Simulation summary

According to GGA-PBE, RuFe2Ni [P4/mmm] has a volume of 12.3 Å³/atom.
According to GGA-PBEsol, CuRh3 [Pm-3m] has a volume of 13.1 Å³/atom.
At the GGA-PBEsol level, InCu3O2 [R-3m] shows a volume of 15.4 Å³/atom.
According to optB88-vdW, alpha-SnO [P4/nmm] has a volume of 19.7 Å³/atom. In experiments on SnO (P4/nmm), the volume is 17.48 Å³/atom (diffraction).
According to GGA-PBEsol, Ba3Pd6P3SbAs2 [Cm] has a volume of 21.4 Å³/atom.
According to SevenNet-l3i5 (machine-learned potential), Ti2NbVGe8 [C222] has a volume of 15.9 Å³/atom.
At the PET-OMAD-S (machine-learned potential) level, Nb4As3P [Cm] shows a volume of 16.8 Å³/atom.
According to GGA-PBEsol, SnS2 [Fdd2] has a volume of 27.5 Å³/atom.